DFT results

K$_{4}$Pd$_{2}$TeSe$_{3}$ (#8)
functional: r2SCAN
elastic Debye temperature: 168.8 K

MgIrZn (#107)
functional: PBEsol
elastic Debye temperature: 332.7 K

CaLa2HfO6 (P21/c)
functional: PBEsol
elastic Debye temperature: 421.0 K

CaMg$_{5}$Sn$_{6}$ (#12)
functional: PBEsol
elastic Debye temperature: 194.0 K

Sc$_{6}$Te$_{3}$S$_{2}$ (#5)
functional: PET-OMat-S (machine-learned potential)
elastic Debye temperature: 269.2 K

In6Te4SeS3 (P1)
functional: PET-OMat-S (machine-learned potential)
elastic Debye temperature: 189.3 K

CaAg$_{2}$S$_{2}$ (#164)
functional: PBEsol
elastic Debye temperature: 292.4 K

BaSrLa2Ni2O8 (Amm2)
functional: PET-OMAD-S (machine-learned potential)
elastic Debye temperature: 390.4 K
observed: LaSr0.5Ba0.5NiO4 (alloy, I4/mmm): Debye temperature 368 K (calorimetric, T^3 term of specific heat below 16 K)